Calculated properties

[GGA-PBE] Co (Fm-3m): mean density of states in a window of roughly ±0.2 eV centred on EF = 1.191 states/eV per atom, Fermi velocity averaged over the Fermi surface = 3.681 10⁵ m/s, spin polarisation of the electronic states near the Fermi level = -74.42 %, largest local spin magnetic moment μ_spin = 1.677 μB; vs observed: Co (cubic close-packed (fcc), nanocrystalline, Fm-3m): ordered moment 1.8 μB (film, 21.6 nm, for Co, 300 K, SQUID magnetometry)
[GGA-PBEsol] PtPdSi2 (Pmn21, orthorhombic), under uniaxial strain of +1% in the [100] direction, other dimensions fixed: mean density of states in a window of roughly ±0.2 eV centred on EF = 0.250 states/eV per atom, strain energy = 1.033 meV/atom, uniaxial stress (tension positive) = 2.380 GPa
[GGA-PBEsol] AlB2-type vanadium diboride (P6/mmm, hexagonal): mean density of states in a window of roughly ±0.2 eV centred on EF = 0.413 states/eV per atom, Fermi velocity averaged over the Fermi surface = 4.854 10⁵ m/s
[GGA-PBEsol] ordered Zr0.4Hf0.6 (R-3m, rhombohedral): mean density of states in a window of roughly ±0.2 eV centred on EF = 1.710 states/eV per atom